When Al2Ga4As3Sb3 (P3m1, no. 156) is calculated with HSE12, the calculated band gap is 0.77 eV.
We ran HSE06 hybrid DFT on Ag2CdSiS4 (I-42m, no. 121) and found that its calculated band gap is 2.10 eV. In the lab, Ag2CdSiS4 (Pmn21) shows a band gap of 2.56 eV (powder, diffuse reflectance).
When cadmium(II) sulfide (CdS) (P4_2/mnm, no. 136) (-1.2% uniaxial strain along [110]) is calculated with GW (G0W0 from HSE06), the calculated band gap is 2.58 eV. Measurements on unstrained CdS (phase not stated) find a band gap of 2.43 eV (298 K, direct, bulk value).
We ran MN12-SX on KBC (P-6m2, no. 187) and found that its calculated band gap is 0.61 eV.
We ran DFT-LDA on Zr4AlGe (I422) and found that its calculated band gap is 0.00 eV.
We ran DFT-LDA on TiBiS2 (P-6m2, no. 187) (on the lattice of TiBiSe2) and found that its calculated band gap is 0.00 eV.
When SrMg2InAl (I4mm, no. 107) is calculated with HSE06 hybrid DFT, the calculated band gap is 0.00 eV.
When ordered Cs0.75Rb0.25MgBi (I4mm, no. 107) is calculated with HSE06 hybrid DFT, the calculated band gap is 0.96 eV.
We ran HSE06 hybrid DFT on Hf2WPd (P4/mmm) (+4.5% uniaxial strain along [110]) and found that its calculated band gap is 0.00 eV.
We ran HSE06 hybrid DFT on ordered Ga0.8Al0.2As (I-4, no. 82) and found that its calculated band gap is 1.66 eV. In the lab, Ga0.8Al0.2As (alloy, F-43m) shows a band gap of 1.76 eV (film, low temperature, -400 mV bias, photocurrent onset).
When ScZrRuCo (P4mm, no. 99) (-1.2% biaxial strain in the (100) plane) is calculated with HSE06 hybrid DFT, the calculated band gap is 0.00 eV.
We ran HSE06 hybrid DFT on V3Cu2 (I4/mmm) (at 3 GPa) and found that its calculated band gap is 0.00 eV.